Calculated properties

LaMn₂Ge₂ in I4/mmm, tetragonal by DFT (PBEsol) => mean density of states in a window of roughly ±0.2 eV centred on EF 0.651 states/eV per atom, electron spin polarization in an energy window around EF -23.02 %, largest on-site spin moment 1.991 Bohr magnetons [observed: ordered moment 3 μB (for Mn, 2 K, neutron diffraction)]